DFT results

orthorhombic Mg2ZnO3 in Immm, +1.6% uniaxial strain along [001] by rigid-ion Morse (force field) => volume per atom 9.4 Å^3/atom
Zr2Ru3In in P4/mmm by r2SCAN => theoretical density 9.765 g/cc, average nearest-neighbor distance 2.784 Å, unit cell dimension a 3.256 Å, lattice parameter c 9.630 Å, Zr-site bond length averaged over the 8 nearest neighbours 2.798 Å
orthorhombic Ru2CuAl3 in Cmmm, at 5 GPa by r2SCAN => lowest optical phonon frequency at Γ (imaginary shown as negative) 146.6 cm^-1
monoclinic MoSnS2Te2 in C2 by PBEsol (remark: doubtful: it relaxed to a cell whose proportions differ from the given one's by over 8%) => heat of formation -0.13 eV per atom
orthorhombic Al3P2As in Imm2 by PBEsol => total (electronic + ionic) dielectric constant 10.9
CaF2 in Pnnm by PBEsol => Hill-averaged shear modulus GH 23.74 GPa, aggregate Young's modulus Y (VRH) 63.82 GPa, energy relative to the fluorite phase 64.27 meV per atom, Poisson's ratio (Hill) 0.344, isotropic aggregate VP 6.021 km s⁻¹ [experimental value: CaF2 (Fm-3m): shear modulus = 42 GPa (polycrystal), Young's modulus = 110 GPa; CaF2 (fluorite, Fm-3m): Poisson's ratio = 0.28, longitudinal speed of sound = 6.68 km/s (isotropic polycrystalline average)]
cubic beryllium telluride in F-43m, +1.5% shear strain between [110] and [001] by MACE-MPA-0+D3(BJ) (machine-learned potential) => E_strain 0.840 meV per atom, shearing stress (τ) 0.802 GPa
orthorhombic Ge7C in Pmm2 by LDA (remark: without LO-TO splitting) => highest Γ-point phonon frequency 602 cm^-1
cubic KAg3ZrSe4 in P-43m, +1.6% uniaxial strain along [110], other dimensions held by PBEsol => E_strain 0.932 meV per atom, uniaxial stress (tension positive) 0.646 GPa
orthorhombic Co3In2B2 in Cmmm by LDA => DOS near EF (about ±0.2 eV) 0.693 states/eV per atom, maximum spin magnetic moment on a single atom 0.000 μB
tetragonal PtAl in P4/nmm by r2SCAN => heat of formation -1.01 eV per atom [experimental value: PtAl (P213): formation enthalpy = -199.9 kJ/mol (quoted from the de Boer and Pretorius compilations)]
Ti3MoNi2 in P4/mmm by r2SCAN => unit cell dimension a 3.109 Å, lattice parameter c 8.790 Å, theoretical density 6.977 g/cc, average nearest-neighbor distance 2.621 Å, mean interatomic distance between molybdenum and its 8 nearest neighbouring atoms 2.662 Å
SrInAlGe2 in P3m1 by HISS (remark: without LO-TO splitting) => highest Γ-point phonon frequency 281 cm^-1
orthorhombic YGaAl2N4 in Pmm2, +1.2% uniaxial strain along [010] by PBEsol => lowest optical phonon frequency at Γ (imaginary shown as negative) 130.2 cm^-1, direction-averaged optical dielectric constant 5.992, zero-frequency electronic refractive index (directional average) 2.448
rhombohedral InGa2B2P5 in R3m, at 1.5 GPa by HSE06 => volume per atom 17.4 Å^3/atom
rutile ruthenium dioxide, +5.4% shear strain between [110] and [001] by PBEsol => room-temperature resistivity 40.2 μΩ·cm [experimental value: unstrained RuO2 (P42/mnm): resistivity = 35 μΩ cm]